Simulation summary

Crystal	Space group	Case	experiment	Method	Remark	Result
GaSe	-	neutral selenium vacancy in a sheet, supercell size: 36 atoms, chemical potential limit: Ga-rich	-	PBEsol	-	formation energy E$_{f}$ 1.62 eV
MnCoPdNi	Pmm2, no. 25	(110) slab, 4.2 Å thick layer	-	PBEsol	-	electron work function 4.89 eV
ordered In$_{0.625}$Ga$_{0.25}$Al$_{0.125}$Sb	Amm2, no. 38	-	-	r2SCAN+D3(BJ)-ATM+SOC	-	theoretical occupied-unoccupied gap 0.027 eV
ScGeSbTe$_{4}$	R3m, no. 160	antimony-site tin, 1 of 4 replaced	-	r²SCAN	doubtful: it includes the strain energy of another functional's geometry	energy of substitution -0.69 eV
Cs$_{3}$CuAu$_{2}$Zr$_{3}$N$_{6}$	C222, no. 21	-	-	MACE-MPA-0 (machine-learned potential)	-	maximum zone-centre phonon frequency ω$_{max}$ of the modelled cell 500.7 cm^-1
Co2PtNi9	P-3m1	-	-	PBE	-	crystallographic density D$_{x}$ 10.24 g/cm^3; average nearest-neighbor distance 2.484 angstrom; lattice parameter a 5.050 angstrom; lattice constant c 6.173 angstrom; mean Co–neighbor distance (12 nearest neighbors) 2.511 angstrom
delta′-NbN	-	(10-10) slab, 5.2 Å thick layer	-	PBE	-	D(E) averaged from about 0.2 eV below to about 0.2 eV above E$_{F}$ 0.798 states/eV per atom
VFeSb	F-43m, no. 216	(110) slab, 4.1 Å thick layer	-	LDA	doubtful: it includes the strain energy of another functional's geometry	surface energy per unit area 2.05 J/m2
ordered Ge$_{0.125}$Si$_{0.875}$	Cmm2, no. 35	(010) slab, H-passivated thin film, t = 14.2 Å	-	PBEsol	-	electron affinity (EA) 4.03 eV
willemite-II Si$_{3}$N$_{4}$	-	silicon-site gallium, 1 of 12 replaced	-	r²SCAN	-	net μ$_{spin}$ per cell 0.999 μ_B; highest spin magnetic moment among all atomic sites 0.078 μ_B
ordered Mg$_{0.5}$Zn$_{0.5}$O	-	film with its surfaces parallel to the (110) planes, approx. thickness: 8 Å, orientation: {100} (parent cubic basis)	-	PBE	-	ionization potential (IP) 4.48 eV
ordered Sc$_{0.5}$Al$_{0.5}$N	P4/mmm, no. 123	neutral scandium vacancy, 32-atom supercell	-	HSE06	-	theoretical largest eigenvalue gap in the neighborhood of the Fermi level 2.116 eV; theoretical occupied-unoccupied gap 0.000 eV
MgLiN	Imm2, no. 44	(110) biaxial strain, ε$_{∥}$ = -2.4%	unstrained MgLiN (alloy, Fm-3m): band gap 3.2 eV (photoacoustic spectroscopy)	HSEsol	-	theoretical largest eigenvalue gap in the neighborhood of the Fermi level 3.415 eV; theoretical occupied-unoccupied gap 3.415 eV
ordered In$_{0.5}$Ga$_{0.5}$Sb	Cm, no. 8	-	-	PBEsol	-	D(E) averaged from about 0.2 eV below to about 0.2 eV above E$_{F}$ 0.407 states/eV per atom
Sn2SiGeO8	Pm	-	-	r²SCAN	doubtful: it includes the strain energy of another functional's geometry	E$_{mix}$ (ref. SnSiO$_{4}$ and SnGeO$_{4}$, both Pmn21) 3.096 meV atom⁻¹
ordered Ge$_{0.25}$Si$_{0.75}$O$_{2}$	P2/m, no. 10	neutral silicon-on-germanium antisite defect, 48-atom supercell, referenced to the pure elements	-	TPSS	doubtful: it includes the strain energy of another functional's geometry	formation energy E$_{f}$ -3.30 eV
ordered W$_{0.5}$Mo$_{0.5}$S$_{1.5}$Se$_{0.5}$	Cm, no. 8	-	-	SevenNet-0+D3(BJ) (machine-learned potential)	-	atomic volume 18.0 Å3/atom
Mg$_{2}$AsI	P3m1, no. 156	iodine-site tellurium, -0.75% biaxial strain in the (0001) plane (indexed on the ordered cell), 11.1% Te doping	-	PBEsol	-	lattice parameter a 4.390 angstrom; lattice constant c 7.423 angstrom; mean dopant–neighbour distance over the 3 closest atoms 2.769 angstrom; relative change in volume per atom 0.133 %
Ag2CaNI	P4/mmm	-	-	PET-OMAD-S (machine-learned potential)	-	atomic volume 19.4 Å3/atom
Ge	-	(111) slab, H-passivated thin film, t = 19.7 Å	-	WC	-	electron affinity (EA) 4.08 eV
ZrSn$_{3}$Si$_{4}$S$_{2}$O$_{14}$	Pm, no. 6	-	-	MACE-MPA-0 (machine-learned potential)	-	polycrystalline transverse sound velocity 2.892 km/s; Debye temperature Θ$_{D}$ from the average sound velocity 406.4 K
AlAs	-	(110) slab, 6.0 Å thick layer	bulk AlAs (F-43m): smallest direct gap 3.0 eV (300 K)	HSE06@PBE	-	theoretical minimum direct band gap 1.217 eV
ordered Mg$_{0.5}$Cd$_{0.5}$O	P4/mmm, no. 123	-	-	PET-OMAD-S (machine-learned potential)	-	atomic volume 11.6 Å3/atom
In2TeSe	Cm	sheet, 1 layer	-	r2SCAN+D3(BJ)	-	ionization potential (IP) 5.89 eV
ordered SnSe$_{0.5}$Te$_{0.5}$	P2$_{1}$/m, no. 11	-	-	HSE06@PBE	-	theoretical minimum direct band gap 0.962 eV
ordered Hf$_{0.5}$Ti$_{0.5}$O$_{2}$	I-4m2, no. 119	neutral titanium-on-hafnium antisite defect, 30-atom supercell at -1.6% (001) epitaxial strain	Hf0.5Ti0.5O2 (orthorhombic, Pbcn): optical gap 3.42 eV (film, annealed, indirect allowed transition, XPS Hf:Ti 0.38:0.62, optical absorption)	r²SCAN	-	theoretical largest eigenvalue gap in the neighborhood of the Fermi level 2.800 eV; theoretical occupied-unoccupied gap 2.800 eV
HfTiSi4	Amm2	under -2.4% of biaxial strain in the (010) plane (on the ordered crystal's own axes)	-	PBE	-	D(E) averaged from about 0.4 eV below to about 0.4 eV above E$_{F}$ 0.289 states/eV per atom
Heusler TiAlRu2	Fm-3m	Fe substituting for Ru, 1 in 16	-	PBEsol	doubtful	spin polarization near the Fermi level -13.12 %
corundum-type In$_{2}$O$_{3}$	-	(0001) slab, 4.8 Å thick layer	bulk In2O3 (cubic, Ia-3): band gap 2.8 eV (direct)	HSE06@PBE	-	theoretical minimum direct band gap 2.613 eV
NiCu5	C2/m	(100) surface, 18.4 Å film	-	PBEsol	-	D(E) averaged from about 0.2 eV below to about 0.2 eV above E$_{F}$ 0.477 states/eV per atom
PbHfO$_{3}$	Pnma, no. 62	(001) slab, 11.6 Å thick layer	-	LDA	-	ionization potential (IP) 5.55 eV
MgO	-	magnesium-site antimony, 1 of 16 replaced	undoped MgO (Fm-3m): band gap 7.6 eV	LDA (VWN)	-	theoretical largest eigenvalue gap in the neighborhood of the Fermi level 3.038 eV; theoretical occupied-unoccupied gap 0.000 eV